First-principles data

wurtzite gallium(III) nitride (space group P6$_{3}$mc), +2.25% shear deformation between [1-100] and [11-20] by PET-MAD-S 1.6 (machine-learned potential) (remark: without LO-TO splitting) → highest Γ-point phonon frequency 682 cm^-1; vs measured: unstrained GaN (P63mc): highest zone-centre phonon 692 cm⁻¹ (300 K, inelastic x-ray scattering)